Simulation summary

SrGa4O7 [C2/c]
functional: r2SCANh
average volume per atom: 14.1 Å3/atom
observed: volume 14.11 Å³/atom (diffraction)

Cu$_2$MgSiSe$_2$S$_2$ [C2]
functional: r2SCAN
average volume per atom: 20.2 Å3/atom

Ta$_2$MoOs [Fm$\bar{3}$m]
functional: r2SCAN
average volume per atom: 16.2 Å3/atom

Hf$_3$Fe$_8$Zn [R3m]
functional: r2SCAN
average volume per atom: 14.0 Å3/atom

ZnCrF$_5$ [C2/c]
functional: r2SCAN+U
average volume per atom: 12.0 Å3/atom

S12A7 [P1]
functional: HSE06
average volume per atom: 15.9 Å3/atom

lithium chromium diphosphate [P2$_1$]
functional: r2SCAN+U
average volume per atom: 11.4 Å3/atom
observed: volume 11.38 Å³/atom (296 K, diffraction)

Co2B [I4/mcm]
functional: r2SCAN
average volume per atom: 8.6 Å3/atom
observed: volume 8.85 Å³/atom (diffraction)